Simulation summary

HSE06 gives intermetallic SrAu₃Ni₂ (space group P6/mmm, No. 191) (remark: doubtful: the run may have ended in a false, metastable or unconverged electronic or spin state) a spin polarization around the Fermi energy of -56.06 %, a single-crystal elastic constant C11 of 76.17 GPa, a single-crystal elastic constant C12 of 169.5 GPa, a single-crystal elastic constant C13 of 65.33 GPa, a single-crystal elastic constant C33 of 128.9 GPa and a single-crystal elastic constant C44 of 45.91 GPa. rMS-RPBEl gives intermetallic K₂In (space group P6/mmm, No. 191) an atomic volume of 44.7 A^3/atom. PBEsol predicts that BaSrAgP (barium strontium silver phosphide) (space group F4̄3m, No. 216) has a min. optical phonon freq. at Γ (imag. as negative) of 83.00 cm-1, a strong-absorption edge at α = 10 × 10⁴ cm⁻¹ of 0.621 eV, a reflectance (589 nm) of 35.56 %, an index of refraction at 589 nm of 3.604, an imaginary refractive index (589 nm) of 1.083 and an index of refraction at 193 nm of 0.966. r²SCAN predicts that CoPt (space group R-3m) (at 9 GPa) has a cell parameter a of 2.657 Å, a c of 12.70 Å, a ρ_calc of 16.29 g/cm³, a mean distance to the closest neighbouring atom of 2.615 Å and an average Pt-site bond length (12 nearest neighbors) of 2.636 Å. As measured, CoPt (phase not stated) at ambient pressure has a density of 15.74 g/cm³ (annealed, partially ordered). LDA gives carbon diselenide (CSe₂) (space group P4₂/mnm, No. 136) (remark: doubtful: it relaxed to a cell whose proportions differ from the given one's by over 8%) an atomic volume of 26.3 A^3/atom. r2SCAN+rVV10 gives ScSb3Se6 (space group R-3m) (-1% biaxial strain in the (0001) plane) a cell parameter a of 3.948 Å, a c of 116.9 Å, a ρ_calc of 5.583 g/cm³, a mean distance to the closest neighbouring atom of 2.769 Å, a minimum first-shell distance around Sc of 2.622 Å and a maximum first-shell bond length around scandium of 2.859 Å. PET-OMat-S (machine-learned potential) gives intermetallic Pd₉CuSn₂ (space group P4/mmm, No. 123) (uniaxial [110] strain of -2%) an E_strained − E_unstrained of 2.377 meV/atom and an applied uniaxial stress (σ > 0 for tension) of -2.525 GPa. PET-OMat-S (machine-learned potential) gives Ga₃InP₂Sb₂ (space group Cmm2, No. 35) (P1-ordered) a total energy with respect to the Cmm2-ordered phase of -0.297 meV/atom. r²SCAN gives Nb₂SeS (space group Cm, No. 8) (+2% biaxial strain in (001), no Poisson relaxation) a mean distance to the closest neighbouring atom of 2.573 Å, a minimum first-shell distance around Se of 2.586 Å and a maximum first-shell bond length around selenium of 2.751 Å. PBEsol gives L12 SnNi₃ an electronic DOS in a window of about ±0.2 eV centered on the Fermi energy of 0.698 states/eV per atom, an average Fermi velocity of 1.482 10⁵ m/s, a G_Hill of 88.62 GPa, an E_Hill of 230.0 GPa, a single-crystal elastic constant C11 of 275.2 GPa and a single-crystal elastic constant C12 of 146.4 GPa. PBEsol predicts that Ca₂Ba₂Sb₂Se (space group I4/mmm, No. 139) has an average electron effective mass of 0.19 mₑ. SOGGA gives intermetallic NbPt₃ (space group Pm3̄m, No. 221) (uniaxial [001] strain of +1.5%) an atomic volume of 15.3 A^3/atom. Measurements on unstrained NbPt3 (P21/m) find a volume of 15.35 Å³/atom (diffraction).